How well do first-principles methods describe monazite-(Nd) (NdPO4)?

Young's modulus
- calculated, PBEsol: 156 GPa
- calculated, PBE: 139 GPa
- calculated, revPBE+D3: 150 GPa
- calculated, vdW-DF-cx: 159 GPa
- calculated, optB86b-vdW: 157 GPa
- calculated, MS2: 155 GPa
- calculated, rev-vdW-DF2: 156 GPa
- calculated, HSE06: 154 GPa
- calculated, AM05: 149 GPa
- calculated, PBE0: 156 GPa
- calculated, r2SCAN: 160 GPa
- calculated, r²SCAN+rVV10: 167 GPa
- calculated, optB88-vdW: 155 GPa
- calculated, LDA: 171 GPa
- measured: 157 GPa (polycrystal)
- measured: 164 GPa (polycrystal)

Shear modulus
- calculated, HSE06: 59.8 GPa
- calculated, LDA: 66.3 GPa
- calculated, revTPSS: 59.8 GPa
- calculated, r²SCANh: 63.6 GPa
- calculated, r2SCAN: 62.2 GPa
- calculated, B3LYP: 56.9 GPa
- calculated, BLYP: 50.7 GPa
- calculated, PBEsol: 60.4 GPa
- calculated, PBE: 53.8 GPa
- calculated, LAK: 59.5 GPa
- calculated, PBE0: 60.4 GPa
- calculated, PBE+D3: 58.7 GPa
- calculated, r²SCAN0: 65.7 GPa
- calculated, optB86b-vdW: 60.9 GPa
- measured: 61 GPa (polycrystal)

Volume
- calculated, LDA: 11.75 Å³/atom
- calculated, r²SCANh: 12.21 Å³/atom
- calculated, revTPSS: 12.28 Å³/atom
- calculated, AM05: 12.22 Å³/atom
- calculated, optB86b-vdW: 12.27 Å³/atom
- calculated, PBE+D3: 12.34 Å³/atom
- calculated, PBEsol: 12.14 Å³/atom
- calculated, PBE0: 12.29 Å³/atom
- calculated, PBE: 12.64 Å³/atom
- calculated, RPBE: 13.09 Å³/atom
- calculated, r2SCAN: 12.28 Å³/atom
- calculated, r²SCAN+rVV10: 12.13 Å³/atom
- calculated, LAK: 12.49 Å³/atom
- calculated, HSE06: 12.31 Å³/atom
- measured: 12.14 Å³/atom (diffraction)